Simulation summary

Sr2CaWO6 (Pmmn) by MACE-MPA-0 (machine-learned potential) (remark: without LO-TO splitting) => highest Γ-point phonon frequency 819 1/cm; vs expt.: Sr2CaWO6 (P21/c): highest zone-centre phonon = 818 cm⁻¹ (powder, Raman)